Crystal & Space group & Case & Theory & Result & experiment \\
\hline
Pb₆TeS₂Se₃ & No. 8 & - & GGA-PBE & lattice parameter along the a axis 17.26 Å; cell length b 4.295 Å; lattice constant c 10.74 Å; theoretical density 7.459 g/cm^3; average nearest-neighbor distance 2.944 Å; lattice angle β of the conventional cell 110.8 ° & - \\
ordered Hf₀.₂₅Zr₀.₇₅O₂ & No. 1 & - & GGA-PBE & lattice parameter along the a axis 5.179 Å; cell length b 5.231 Å; lattice constant c 5.365 Å; theoretical density 6.723 g/cm^3; average nearest-neighbor distance 2.091 Å; minimum distance from Zr to its nearest neighbors 2.057 Å & - \\
hexagonal chromium disilicide & - & - & GGA-PBEsol & lattice parameter along the a axis 4.366 Å; lattice constant c 6.315 Å; theoretical density 5.168 g/cm^3; average nearest-neighbor distance 2.453 Å; shortest interatomic distance involving Cr 2.454 Å & a = 4.431, c = 6.371 Å (hexagonal), density 4910 kg/m³ (C40) \\
ScInAlN₃ & No. 156 & - & GGA-PBEsol & lattice parameter along the a axis 3.122 Å; lattice constant c 7.612 Å; theoretical density 5.913 g/cm^3; average nearest-neighbor distance 2.171 Å; minimum distance from N to its nearest neighbors 2.108 Å; longest center-to-vertex distance in the N coordination polyhedron 2.309 Å & - \\
BaTi₂Cr₂O₉ & No. 59 & - & PBE+U & lattice parameter along the a axis 3.789 Å; cell length b 14.54 Å; lattice constant c 6.285 Å & - \\
WMoS2Se2 & P-6m2 & -1% biaxial strain in the (0001) plane & PBE+D3(BJ) & lattice parameter along the a axis 3.179 Å; lattice constant c 12.50 Å; theoretical density 7.619 g/cm^3; average nearest-neighbor distance 2.461 Å; minimum distance from S to its nearest neighbors 2.413 Å; longest center-to-vertex distance in the S coordination polyhedron 2.413 Å & - \\
Hf₃Ni₂Si₃ & No. 63 & -2% biaxial strain in the (001) plane & GGA-PBEsol & lattice parameter along the a axis 3.735 Å; cell length b 9.541 Å; lattice constant c 13.00 Å; theoretical density 10.57 g/cm^3; average nearest-neighbor distance 2.415 Å; minimum distance from Ni to its nearest neighbors 2.226 Å & Hf3Ni2Si3 (Cmcm): a = 3.831, b = 9.862, c = 13.003 Å (diffraction, on the paper's own axes); unstrained Hf3Ni2Si3 (orthorhombic, Cmcm): density 9.97 g/cm³ (X-ray density, X-ray diffraction) \\
BiSb3Se2Te4 & Cm & +0.75% uniaxial strain along [010] & PBE+D3(BJ) & lattice parameter along the a axis 19.68 Å; cell length b 4.250 Å; lattice constant c 7.293 Å; theoretical density 6.825 g/cm^3; average nearest-neighbor distance 2.958 Å; minimum distance from Sb to its nearest neighbors 2.801 Å & - \\
Ti3Nb2N5 & Immm & - & r²SCAN & lattice parameter along the a axis 3.022 Å; cell length b 4.314 Å; lattice constant c 15.38 Å; theoretical density 6.618 g/cm^3; average nearest-neighbor distance 2.124 Å; minimum distance from N to its nearest neighbors 2.104 Å & - \\
ordered Ni₃Ga₀.₅Al₀.₅ & No. 123 & -2% biaxial strain in the (001) plane & GGA-PBEsol & lattice parameter along the a axis 3.453 Å; lattice constant c 7.229 Å; theoretical density 8.649 g/cm^3; average nearest-neighbor distance 2.441 Å; minimum distance from Al to its nearest neighbors 2.441 Å; longest center-to-vertex distance in the Al coordination polyhedron 2.494 Å & - \\
Tl2LiInCl6 & P-3m1 & at 2 GPa & GGA-PBE & lattice parameter along the a axis 6.929 Å; lattice constant c 6.059 Å; theoretical density 4.898 g/cm^3; average nearest-neighbor distance 2.710 Å; minimum distance from In to its nearest neighbors 2.519 Å; longest center-to-vertex distance in the In coordination polyhedron 2.519 Å & - \\
Mn₅FeGa₂O₁₂ & No. 8 & - & PBE+U & lattice parameter along the a axis 10.43 Å; cell length b 7.561 Å; lattice constant c 7.373 Å; lattice angle β of the conventional cell 134.5 ° & - \\
LiI & Fm-3m & at 4 GPa & GGA-PBE & lattice parameter along the a axis 5.737 Å; theoretical density 4.708 g/cm^3; average nearest-neighbor distance 2.869 Å; minimum distance from I to its nearest neighbors 2.869 Å; longest center-to-vertex distance in the I coordination polyhedron 2.869 Å; volumetric change -13.48 % & LiI (NaCl structure, Fm-3m) at ambient pressure: density 4.061 g/cm³ (298 K, X-ray density, X-ray diffraction); LiI (α, NaCl type, Fm-3m) at ambient pressure: a = 6.026 Å (298 K) \\
ordered In₀.₇₅Ga₀.₂₅Te & No. 156 & -2% biaxial strain in the (0001) plane & r2SCAN+D3(BJ) & lattice parameter along the a axis 4.167 Å; lattice constant c 17.86 Å; theoretical density 5.717 g/cm^3; average nearest-neighbor distance 2.736 Å; minimum distance from Ga to its nearest neighbors 2.605 Å; longest center-to-vertex distance in the Ga coordination polyhedron 2.699 Å & - \\
AuCu3-type YIn3 & Pm-3m & - & GGA-PBEsol & lattice parameter along the a axis 4.552 Å; theoretical density 7.630 g/cm^3; average nearest-neighbor distance 3.219 Å & a = 4.592 Å (experimental value quoted from Havinga et al. 1970) \\
ordered CsPbCl₁.₅Br₁.₅ & No. 99 & - & GGA-PBEsol & lattice parameter along the a axis 5.744 Å; lattice constant c 11.62 Å; theoretical density 4.445 g/cm^3; average nearest-neighbor distance 3.033 Å; minimum distance from Cs to its nearest neighbors 3.677 Å; longest center-to-vertex distance in the Cs coordination polyhedron 4.148 Å & - \\
beta-cobalt metal & - & - & GGA-PBEsol & lattice parameter along the a axis 3.465 Å; theoretical density 9.409 g/cm^3; average nearest-neighbor distance 2.450 Å & a = 3.54 Å (fcc, 298 K), density 8.7 g/cm³ (α, fcc, high-temperature phase) \\
BaV₃O₈ & No. 11 & - & PBE+U & lattice parameter along the a axis 7.609 Å; cell length b 5.634 Å; lattice constant c 8.368 Å; lattice angle β of the conventional cell 107.8 ° & a = 7.432, b = 5.549, c = 8.2 Å (monoclinic, powder XRD, on the paper's own axes) \\
ordered GaAs₀.₂₅Sb₀.₇₅ & No. 160 & +4.5% biaxial strain in the (0001) plane & GGA-PBEsol & lattice parameter along the a axis 4.444 Å; lattice constant c 81.30 Å; theoretical density 5.153 g/cm^3; average nearest-neighbor distance 2.603 Å; minimum distance from Ga to its nearest neighbors 2.459 Å; longest center-to-vertex distance in the Ga coordination polyhedron 2.698 Å & - \\
LiCu₃ & No. 139 & - & GGA-PBE & lattice parameter along the a axis 3.649 Å; lattice constant c 7.346 Å; theoretical density 6.708 g/cm^3; average nearest-neighbor distance 2.580 Å & - \\
Pb4SeTe3 & R-3m & - & GGA-PBE & lattice parameter along the a axis 4.577 Å; lattice constant c 44.84 Å; theoretical density 7.903 g/cm^3; average nearest-neighbor distance 3.220 Å; minimum distance from Pb to its nearest neighbors 3.139 Å; longest center-to-vertex distance in the Pb coordination polyhedron 3.274 Å & - \\
HfSi2O6 & C222 & - & GGA-PBEsol & lattice parameter along the a axis 5.188 Å; cell length b 9.831 Å; lattice constant c 5.983 Å; theoretical density 3.598 g/cm^3; average nearest-neighbor distance 1.657 Å; minimum distance from Si to its nearest neighbors 1.621 Å & - \\
KYTi₂O₆ & No. 123 & at 6 GPa & GGA-PBE & lattice parameter along the a axis 3.855 Å; lattice constant c 7.702 Å; theoretical density 4.638 g/cm^3; average nearest-neighbor distance 2.074 Å; minimum distance from Ti to its nearest neighbors 1.911 Å; longest center-to-vertex distance in the Ti coordination polyhedron 1.943 Å & - \\
Ti₂TaNb₂N₅ & No. 12 & +1% biaxial strain in the (010) plane & GGA-PBEsol & lattice parameter along the a axis 10.23 Å; cell length b 3.015 Å; lattice constant c 7.598 Å; theoretical density 8.694 g/cm^3; average nearest-neighbor distance 2.134 Å; minimum distance from Ti to its nearest neighbors 2.111 Å & - \\
Fe₂CoPd & No. 123 & - & GGA-PBE & lattice parameter along the a axis 2.740 Å; lattice constant c 6.759 Å; theoretical density 9.068 g/cm^3; average nearest-neighbor distance 2.516 Å & - \\
LaFeSi & No. 129 & -0.5% uniaxial strain along [110] & GGA-PBEsol & lattice parameter along the a axis 4.036 Å; lattice constant c 7.038 Å; theoretical density 6.454 g/cm^3; average nearest-neighbor distance 2.528 Å; minimum distance from La to its nearest neighbors 2.987 Å; longest center-to-vertex distance in the La coordination polyhedron 3.303 Å & unstrained LaFeSi (Cu2Sb type, P4/nmm): a = 4.052, c = 7.179 Å \\
ordered Hf₀.₅Ti₀.₅Si & No. 65 & at 5 GPa & GGA-PBEsol & lattice parameter along the a axis 3.707 Å; cell length b 4.307 Å; lattice constant c 7.537 Å; theoretical density 7.798 g/cm^3; average nearest-neighbor distance 2.609 Å; minimum distance from Si to its nearest neighbors 2.575 Å & - \\
GdNi9Pb2 & P4/mbm & - & PBE+U & lattice parameter along the a axis 8.286 Å; lattice constant c 4.974 Å & - \\
Hf₃Zr₄N₇ & No. 12 & +1% biaxial strain in the (100) plane & GGA-PBE & lattice parameter along the a axis 10.64 Å; cell length b 3.263 Å; lattice constant c 9.792 Å; theoretical density 9.806 g/cm^3; average nearest-neighbor distance 2.275 Å; minimum distance from N to its nearest neighbors 2.254 Å & - \\
Ga2Al2PAs3 & P-4m2 & +0.5% biaxial strain in the (001) plane & r²SCAN & lattice parameter along the a axis 3.999 Å; lattice constant c 11.17 Å; theoretical density 4.176 g/cm^3; average nearest-neighbor distance 2.432 Å; minimum distance from Al to its nearest neighbors 2.401 Å; longest center-to-vertex distance in the Al coordination polyhedron 2.450 Å & - \\
TaMoSe₄ & No. 8 & -2% biaxial strain in the (100) plane & PBE+D3(BJ) & lattice parameter along the a axis 12.67 Å; cell length b 3.291 Å; lattice constant c 5.713 Å; theoretical density 8.359 g/cm^3; average nearest-neighbor distance 2.540 Å; minimum distance from Se to its nearest neighbors 2.532 Å & - \\
InLiH2F2 & R3m & at 6 GPa & GGA-PBEsol & lattice parameter along the a axis 3.806 Å; lattice constant c 14.23 Å; theoretical density 4.514 g/cm^3; average nearest-neighbor distance 1.864 Å; minimum distance from In to its nearest neighbors 1.730 Å; longest center-to-vertex distance in the In coordination polyhedron 1.730 Å & - \\